Calculated properties

tetragonal Ti2Nb3Co5 intermetallic (P4/mmm) was studied in PET-OMat-S (machine-learned potential), where its lowest optical phonon at the zone centre (negative if imaginary) equals 57.48 cm⁻¹. Within r2SCAN, tetragonal BaSrCa2Se8 (barium strontium calcium selenide) (P422) (constrained to the BaSrCa2Te8 lattice) is found to have an electron effective mass of 0.45 m_e. monoclinic ordered Hf0.25Ti0.75Se2 (C2/m) (at a pressure of 1.5 GPa) was studied in vdW-DF2, where its density of states within about 0.4 eV of the Fermi level equals 0.292 states/eV per atom. Within HSE06+D3(BJ), trigonal C6H10O3 (P3_2) (at a pressure of 8 GPa) is found to have a theoretical band gap of 6.12 eV. tetragonal UFe4Al8 intermetallic (I4/mmm) was studied in HSE06, where its density of states within about 0.4 eV of the Fermi level equals 0.373 states/eV per atom, its spin polarisation near the Fermi level equals -24.64 % and its largest spin moment on one atom equals 2.472 μB. Experimentally, it has an ordered moment of 1.08 μB (for Fe, the antiferromagnetic component of a canted Fe moment, at 4.2 K, by neutron diffraction, on a single crystal). Within r2SCAN, orthorhombic U4B3C5 (Pmm2) (+1.2% [100] uniaxial strain) is found to have a lattice constant a of 3.272 Å, a lattice constant b of 3.629 Å, a lattice constant c of 11.79 Å, a density of 12.39 g/cm³, a mean distance to the nearest neighbour of 1.811 Å and a shortest distance from C to its first shell of neighbours of 1.478 Å. Within r2SCAN, GaHfZr2N4 (P2/m) is found to have a lowest optical phonon at the zone centre (negative if imaginary) of 98.10 cm⁻¹. orthorhombic TaNb2WS8 (tantalum niobium tungsten sulfide) (Imm2) (constrained to the TaNb2WSe8 lattice) was studied in r²SCAN+rVV10, where its density of states within about 0.4 eV of the Fermi level equals 0.554 states/eV per atom.